[PBE+D3(BJ)] rhombohedral MoSTe (space group R3m), at 1 GPa: directionally averaged hole effective mass (harmonic mean) = 0.792 m0
[MACE-MPA-0 (machine-learned potential)] orthorhombic vanadium disulfide (VS2) (space group Pbcn): atomic volume = 16.4 Å^3/atom
[Tersoff (force field)] monoclinic ordered Ge0.25Si0.75 (space group Cm): atomic volume = 20.6 Å^3/atom
[PET-MAD-S 1.6 (machine-learned potential)] hexagonal silica (SiO2) (space group P6_422), +1.6% biaxial strain in the (0001) plane: wavenumber of the lowest-lying optical phonon at the Brillouin zone centre (negative if imaginary) = -53.20 cm⁻¹
[rev-vdW-DF2] orthorhombic lead(II) bromide (PbBr2) (space group Cmce), -0.5% biaxial strain in the (001) plane: longest Br bond length in the first coordination shell = 3.056 Å
[HSEsol] orthorhombic cesium lead bromide (space group Pnma), +1% uniaxial strain along [100]: computed band gap E_g = 3.67 eV
[MACE-MPA-0 (machine-learned potential)] β-sodium gallate: atomic volume = 13.8 Å^3/atom [experiment: volume = 13.12 Å³/atom (diffraction)]
[PBE] InAsSTe2, two-dimensional structure: computed band gap E_g = 0.00 eV
[PBEsol] GeSi3C (space group Cm), +3% biaxial strain in the (001) plane, other dimensions held: average distance from each atom to its closest neighbor = 2.102 Å, minimum first-shell distance around Si = 1.925 Å, longest Si bond length in the first coordination shell = 2.418 Å
[Stillinger-Weber (force field)] ordered W0.5Mo0.5S1.75Se0.25, two-dimensional structure, +1% biaxial strain in its plane: strain energy = 2.507 meV atom⁻¹, mean in-plane stress (σ_xx + σ_yy)/2 (negative in compression) = 1.371 N/m
[PBEsol] TaNb2P3 (space group Cmmm): atomic volume = 15.9 Å^3/atom
[EAM (force field)] CoPtNi2 (space group R3m): atomic volume = 11.9 Å^3/atom
[PBEsol] Cu4In3AlO8 (space group P2/m): atomic volume = 12.7 Å^3/atom
[LDA] ZrTiSeS3O2, sheet, +2% biaxial strain in its plane (remark: doubtful): VBM depth below vacuum = 5.61 eV
[PBEsol] trigonal ordered CuIn0.5Ga0.5O2 (space group P-3m1), +2% uniaxial strain along [0001]: strain energy = 4.857 meV atom⁻¹, tension-positive uniaxial stress = 6.460 GPa
[MACE-MPA-0+D3(BJ) (machine-learned potential)] rhombohedral PbAl2ZrO6 (space group R32): E_form = -2.76 eV/atom
[PBEsol+SOC] cubic Ba2SnTiO6 (space group Fm-3m), at 3 GPa: atomic volume = 13.0 Å^3/atom
[SevenNet-0 (machine-learned potential)] Fe3Ni2 (space group C2/m), -2.25% uniaxial strain along [001], other dimensions held: strain energy = 4.530 meV atom⁻¹, tension-positive uniaxial stress = -5.813 GPa
[r2SCAN+D3(BJ)] orthorhombic AlBN2 (space group Pmm2), at 3 GPa (remark: doubtful): directionally averaged hole effective mass (harmonic mean) = 1.101 m0
[PBEsol] orthorhombic ordered LiTa0.5Nb0.5O3 (space group Pmm2) (remark: doubtful): directionally averaged hole effective mass (harmonic mean) = 1.652 m0
[WC] orthorhombic W2TeO9 (space group Cmmm), +3% shear strain between [100] and [001] (remark: doubtful): effective mass of electrons = 0.21 m0
[HSE06] trigonal ScGe2SbTe5 (space group P3m1): computed band gap E_g = 0.64 eV
[PBE] tetragonal Sr2TiCrO6 (space group P4/mmm), -0.75% biaxial strain in the (001) plane: a-axis length = 3.861 Å, lattice parameter c = 7.850 Å, volumetric mass density = 5.265 g/cm3, average distance from each atom to its closest neighbor = 2.091 Å, minimum first-shell distance around Cr = 1.931 Å, longest Cr bond length in the first coordination shell = 1.935 Å
[PBE] hexagonal Ba2PtAuAs2 (space group P-6m2), -1.5% biaxial strain in the (11-20) plane: N(E) within ~0.2 eV of E_F = 0.373 states/eV per atom, mean biaxial stress (tension positive) = -1.519 GPa